Calculated properties

Within DFT-PBE, the (1 1 0) surface of Fe1 Ni2 [I4/mmm] (3.6 Å slab) (remark: doubtful) is found to have a spin polarisation near the Fermi level of -65.91 %.
Within HSE06@PBE, the (11-20) surface of BaAg2S2 [P-3m1] (8.8 Å film) is found to have an ionization potential of 4.9 eV.
A neutral magnesium-on-zinc antisite (Mg_Zn) in Mg1 O2 Zn1 [P3m1] (36-atom host supercell, chemical potentials taken from the elemental phases) was studied in PBE+rVV10L (remark: doubtful: it includes the strain energy of another functional's geometry), where its formation energy equals -2.5 eV.
An indium-on-magnesium substitution (In_Mg) in K1 Mg1 N2 Sc1 [P-4m2] (1 in every 8 substituted) was studied in DFT (LDA), where its calculated widest gap near the Fermi level equals 1.331 eV and its calculated gap between filled and empty levels equals 0.000 eV.
chalcopyrite CuInS2 was studied in PET-MAD-S 1.6+D3(BJ) (machine-learned potential), where its volume equals 21 Å³ per atom. Experiment gives it a volume of 21.20 Å³/atom (diffraction).
Within DFT-PBE, the (1 0 0) surface of Ag1 Au2 Cu1 Sn2 [Immm] (8.1 Å slab) is found to have a mean distance to the nearest neighbour of 2.725 Å, a distance between the film's outermost nuclei of 6.029 Å and a shortest distance between two atoms of 2.660 Å.
Cd1 S4 Se1 Te1 Zn5 [Cm] was studied in DFT-PBEsol, where its volume equals 22 Å³ per atom.
The (11-20) surface of CdSnSbBi [R3m] (4.7 Å film) was studied in PBE+D3(BJ) (remark: doubtful: it includes the strain energy of another functional's geometry), where its surface energy equals 0.5 J/m².
Within PET-OMat-S (machine-learned potential), AlB3N2AsP [Cm] (remark: doubtful: the cell and its end members may not have kept one structure) is found to have an energy of mixing from AlB3N2P2 and AlB3N2As2 in the Imm2 structure of 5.773 meV/atom.
Within DFT-PBE, the (1 1 0) surface of Nb3 Ta1 [Fm-3m] (11.6 Å slab) is found to have a work function of 4.7 eV.
Within PBEsol+D3(BJ), Bi1 Na1 S1 Se1 [I4_1md] (remark: doubtful: it includes the strain energy of another functional's geometry) is found to have an energy of mixing from NaBiS2 and NaBiSe2 in the I41/amd structure of 9.810 meV/atom.
Within DFT (LDA), the (0 1 0) surface of Ag1 Al3 [P2/c] (11.5 Å slab) (remark: doubtful: it includes the strain energy of another functional's geometry) is found to have a surface energy of 1.1 J/m².
Within RPBE, the (0 0 1) surface of Al1 Li1 O2 [P4_12_12] (4.7 Å slab) is found to have an electron affinity of 2.3 eV.
A neutral Ga vacancy in InGaAsBi [R3m] (28-atom cell, from the pure elements) was studied in MACE-MPA-0 (machine-learned potential), where its formation energy equals 0.5 eV.
Al1 O3 Y1 [R-3c] was studied in DFT-PBE, where its volume equals 10 Å³ per atom. Experiment gives Al1 O3 Y1 (P63/mmc) a volume of 12.34 Å³/atom (diffraction).
Within HSE06@PBE, rutile GeO2 [P42/mnm] is found to have a calculated widest gap near the Fermi level of 3.322 eV and a calculated gap between filled and empty levels of 3.322 eV. As measured, it has a band gap of 4.68 eV (rutile).
The (11-20) surface of GaAlAsSb [R3m] (6.2 Å film) was studied in DFT-PBE, where its work function equals 4.9 eV.
Within PBE+D3(BJ), a 2D sheet of Al1 Cl6 Ga1 [C2] (number of layers: 1) is found to have an electron affinity of 3.9 eV.
Within PET-OMat-S (machine-learned potential), a neutral native tungsten interstitial (W_i) in C1 Mo1 W1 [P3m1] (27-atom host supercell, chemical potentials taken from the elemental phases) is found to have a formation energy of 7.1 eV.
MgZnSiGeO6 [R3] was studied in DFT (LDA) (remark: doubtful: it includes the strain energy of another functional's geometry), where its formation energy equals -2.5 eV per atom.
The (11-20) surface of Ge1 Si1 Sn2 [P3m1] (hydrogen-terminated film, 8.6 Å thick) was studied in DFT-PBE, where its ionization potential equals 4.6 eV.
Within DFT-PBE, Cd1 Mg2 S6 Zn3 [P3m1] is found to have a lattice constant a of 3.961 Å and a lattice constant c of 19.51 Å.
A neutral antimony monovacancy (V_Sb) in Ge1 Sb2 Te4 [R-3m] (28-atom host supercell) was studied in DFT (LDA), where its density of states within about 0.4 eV of the Fermi level equals 0.516 states/eV per atom.
Ru2GeSi [P21] was studied in hybrid DFT (HSE06) (remark: doubtful: the step to a band edge, which was taken from another method's bands, may not hold here), where its calculated band gap equals 0.6 eV. In the lab, RuSi0.5Ge0.5 (alloy, P213) shows a band gap of 0.2 eV (electrical transport).